MACE-MPA-0+D3(BJ) (machine-learned potential) gives ordered BaSe$_{0.5}$S$_{0.5}$ [P4/mmm] ((001) in-plane biaxial strain of +2.4%) an energy relative to the unstrained cell of 12.28 meV/atom and a mean in-plane stress, positive in tension of 2.244 GPa. PBE+D3 predicts that rock salt SnP [Fm-3m] (remark: doubtful: it includes the strain energy of another functional's geometry) has a formation energy of -0.05 eV per atom. GGA-PBEsol predicts that WZ InP (+1.5% uniaxial deformation along [0001]) (remark: without LO-TO splitting) has a highest zone-center phonon of 322 cm⁻¹. Experiment gives unstrained InP (zincblende, F-43m) a highest zone-centre phonon of 308.2 cm⁻¹ (4.2 K, quoted from earlier work). HSE06@PBE predicts that ordered Ba$_{0.5}$Sr$_{0.5}$ZrO$_3$ [P4/mmm] (strained +1.8% in shear between [100] and [001]) has a theoretical smallest direct gap of 5.102 eV. rigid-ion Morse (force field) predicts that strontium calcium titanium oxide (Sr$_2$CaTi$_2$O$_7$) [I4mm] has a lowest optical phonon at the zone centre (negative if imaginary) of 93.12 cm⁻¹. PET-OMat-S (machine-learned potential) gives the Fe-Co-Ni compound Fe$_2$CoNi [P4/mmm] ((001) in-plane biaxial strain of -2%) a volume of 11.3 Å³ per atom. DFT-LDA gives ordered W$_{0.25}$Mo$_{0.75}$S$_2$ [Imm2] (remark: doubtful: it includes the strain energy of another functional's geometry) a formation energy of -1.17 eV per atom. MACE-MPA-0 (machine-learned potential) predicts that TiMoSi4 [F222] (-2% uniaxial strain along [100]) has a volume of 13.6 Å³ per atom. GGA-PBE predicts that terbium iron boride (TbFeB$_4$) [Pbam] has a volume of 9.5 Å³ per atom. GGA-PBE predicts that titanium tungsten niobium oxide (TiW$_2$NbO$_8$) [Cmm2] has a theoretical band gap of 0.00 eV. PBE+U predicts that potassium iron titanium fluoride (K$_2$Fe$_3$TiF$_{12}$) [C2/m] has a formation energy of -3.03 eV per atom. MEAM (force field) gives Mn [Fmmm] (remark: doubtful) a volume of 12.5 Å³ per atom. Experiment gives Mn (I-43m) a volume of 12.21 Å³/atom (298 K, diffraction). SevenNet-l3i5 (machine-learned potential) predicts that Bi$_4$PO$_4$I [C2/m] ((001) in-plane biaxial strain of +1.5%) has an energy relative to the unstrained cell of 2.994 meV/atom and a mean in-plane stress, positive in tension of 1.536 GPa. PET-OMat-S (machine-learned potential) predicts that sodium hafnium tungsten oxide (Na$_2$HfWO$_6$) [C2] has a bulk modulus of 67 GPa. MACE-MPA-0+D3(BJ) (machine-learned potential) gives zirconium platinum sulfide (ZrPtS$_4$) [P2/m] a formation energy of -0.92 eV per atom. GGA-PBEsol gives LiBO$_2$ [P2$_1$/c] (P = 6 GPa) a volume of 8.0 Å³ per atom. In the lab, LiBO2 (P21/c) at ambient pressure shows a volume of 9.26 Å³/atom (diffraction).